At the DFT (PBEsol) level, simple cubic germanium (Pm$\bar{3}$m) shows a volume per atom of 19.0 A^3/atom. Experimentally, Ge (Fd-3m) has a volume of 22.64 Å³/atom (298 K, diffraction).
At the EAM (force field) level, NiPt$_2$Fe (P4/mmm) shows a volume per atom of 12.7 A^3/atom.
According to PET-MAD-S 1.6+D3(BJ) (machine-learned potential), ordered Hf$_{0.5}$Zr$_{0.5}$SSe (P3m1) (under biaxial strain of +1.2% in the (0001) plane) has a volume per atom of 24.2 A^3/atom.
According to SevenNet-0 (machine-learned potential), AuLi$_2$KO$_2$ (I4mm) has a volume per atom of 15.2 A^3/atom.
According to SevenNet-l3i5 (machine-learned potential), C54 titanium disilicide (under biaxial strain of -3% in the (010) plane) has a volume per atom of 13.6 A^3/atom. As measured, unstrained TiSi2 (Fddd) has a volume of 14.14 Å³/atom (diffraction).
At the DFT-LDA level, GeSc$_2$Se$_2$Te$_2$ (I$\bar{4}$m2) shows a volume per atom of 25.0 A^3/atom.
At the MACE-MPA-0 (machine-learned potential) level, ReSr$_3$H$_7$ (P6$_3$/mmc) shows a volume per atom of 15.4 A^3/atom.
At the SevenNet-0 (machine-learned potential) level, simple cubic Bi (Pm-3m) shows a volume per atom of 35.3 A^3/atom. Experiment gives Bi (R-3m) a volume of 34.99 Å³/atom (4 K, diffraction).
At the PET-OMAD-S (machine-learned potential) level, hexagonal zinc telluride (P6$_3$mc) shows a volume per atom of 28.0 A^3/atom. Experimentally, ZnTe (P63mc) has a volume of 27.59 Å³/atom (diffraction).
According to PET-MAD-S 1.6 (machine-learned potential), Zn$_2$AsI (P$\bar{6}$m2) (pressure: 1 GPa) has a volume per atom of 22.1 A^3/atom.
At the MACE-MPA-0+D3(BJ) (machine-learned potential) level, wurtzite gallium nitride (under biaxial strain of -3% in the (11$\bar{2}$0) plane) shows a volume per atom of 11.0 A^3/atom. As measured, unstrained GaN (P63mc) has a volume of 11.52 Å³/atom (diffraction).
According to PET-MAD-S 1.6 (machine-learned potential), La-123 (La-123) (under biaxial strain of -1% in the (001) plane) has a volume per atom of 13.6 A^3/atom.